potassium tetrabromopalladate(II) (space group P4/mmm) by HSEsol -> mean atomic volume 33.4 Å3/atom; vs experiment: volume = 33.79 Å³/atom (diffraction)
CrAsO4 (space group P21/c) by PBE -> mean atomic volume 9.9 Å3/atom
LiCu3P8 (space group P-1) by HSE06 -> mean atomic volume 16.6 Å3/atom
AuCu3-type YIn3 (space group Pm-3m), no spin by r2SCAN -> density 7.33 g/cc, cohesive energy (E_coh) 3.36 eV/atom, density of states at the Fermi level 0.49 per eV per atom
Y3ScO4Br4 (space group Amm2) by vdW-DF3-opt2 -> formation energy per atom -3.04 eV/atom
cubic perovskite KMnF3 (space group Pm-3m) by r2SCAN -> largest local moment 4.19 Bohr magnetons, saturation magnetisation μ_0M_s 0.00 T, energy of the lowest non-ferromagnetic order relative to the ferromagnetic state -52 meV per magnetic atom; vs experiment: ordered moment = 5.1 μB (perovskite, for Mn, neutron diffraction)
K2AgNbS4 (space group Fddd) by r2SCAN+rVV10 -> density 3.14 g/cc, decomposition energy (negative if stable) -5 meV per atom, cohesive energy (E_coh) 4.17 eV/atom
Zn2FeInO5 (space group P63/mmc) by r2SCAN+U, by a search for non-collinear orders -> net magnetic moment (non-collinear calculation) 0.00 μB per formula unit
Cu2(PO4)F (space group C2/c) by r2SCAN -> net magnetization 0.00 μ_B/atom
Rb2NaCrF5 (space group P4/mmm) by r2SCAN -> net magnetization 0.00 μ_B/atom
K2MnCrO4 (space group Pc) by r2SCAN+U -> formation energy per atom -1.98 eV/atom
GdV(BO3)2 (space group R-3) by r2SCAN -> calculated smallest direct band-gap energy E_g,dir 1.17 eV
TiFeBe4 (space group P-3m1) by r2SCAN -> K_0 132 GPa
CuSiO3 (space group Pmma) by PBE -> mean atomic volume 13.7 Å3/atom; vs experiment: CuSiO3 (R-3): volume = 15.50 Å³/atom (diffraction)
Li2CrMn2As3 (space group R-3m) by r2SCAN -> formation energy per atom -0.51 eV/atom
Ni3Fe3O8 (space group R-3m) by r2SCAN -> largest local moment 3.75 Bohr magnetons, saturation magnetisation μ_0M_s 0.00 T, abs((N_↑ − N_↓)/(N_↑ + N_↓)) at E_F 100 %, energy of the lowest non-ferromagnetic order relative to the ferromagnetic state -248 meV per magnetic atom
AcRuO3 (space group Pm-3m), double counting: following, kelvin: 600 by PBEsol+DMFT at 600 K, paramagnetic -> paramagnetic DMFT band gap 0.0 eV, mass enhancement m*/m from DFT+DMFT 1.8, DMFT-calculated electronic heat capacity coefficient per f.u. 13.2 mJ/(mol K²), maximum persistent local moment μ_loc (one Cartesian component, paramagnetic DMFT) 0.5 Bohr magnetons, largest equal-time local moment ⟨m_z²⟩^(1/2) from dynamical mean-field theory (DMFT) 1.34 Bohr magnetons
RbAlSb2 (space group P21) by r2SCAN+rVV10 -> mean atomic volume 35.2 Å3/atom
LaBe2H7 (space group P41212) by HSE06 -> calculated smallest direct band-gap energy E_g,dir 3.18 eV
U3Ni20B6 (space group Fm-3m) by r2SCAN -> formation energy per atom -0.31 eV/atom
MgPtAu2O4 (space group P2/m) by r2SCAN -> density 10.93 g/cc, decomposition energy (negative if stable) -51 meV per atom
SrLa2Se4 (space group I-42d) by r2SCAN+rVV10 -> density 5.97 g/cc, decomposition energy (negative if stable) -17 meV per atom, cohesive energy (E_coh) 5.41 eV/atom
NbVO4 (space group I-4) by r2SCAN+rVV10 -> net magnetization 0.33 μ_B/atom
GdScCl6 (space group R-3) by r2SCAN -> mean atomic volume 26.9 Å3/atom
Mn2BeP2 (space group Ibam) by r2SCAN -> net magnetization 0.00 μ_B/atom
BaSrScNbO6 (space group I-4) by HSE06 -> calculated smallest direct band-gap energy E_g,dir 4.44 eV, density 5.66 g/cc, decomposition energy (negative if stable) 12 meV per atom
Ca5Fe3O8 (space group F222) by r2SCAN+U -> density 4.14 g/cc, decomposition energy (negative if stable) 46 meV per atom
BaPd (space group Pnma) by r2SCAN -> net magnetization 0.00 μ_B/atom
CrSO4 (space group C2/c) by r2SCAN+rVV10 -> calculated electronic band gap 1.46 eV
CrV3O8 (space group Cm) by r2SCAN+U -> largest local moment 2.32 Bohr magnetons, saturation magnetisation μ_0M_s 0.49 T, energy of the lowest non-ferromagnetic order relative to the ferromagnetic state 11 meV per magnetic atom
SrAgTeF (space group P4/nmm), gap: G0W0, wavelength: 450, thickness: 500 by G₀W₀@r2SCAN -> calculated G0W0 band gap used for the scissor correction of the spectrum 2.58 eV
Ba3P14 (space group C2) by DD-RSH-CAM with spin-orbit coupling -> calculated DD-RSH-CAM direct–fundamental gap difference E_g,dir − E_g 0.19 eV